Computed values

At the PBEsol, at 300 K with vibrations level, TbAg2Si2 [I4/mmm] shows a volume at 300 K with vibrations by PBEsol of 18.10 Å³ per atom. When it is measured, the volume is 18.29 Å³/atom (diffraction).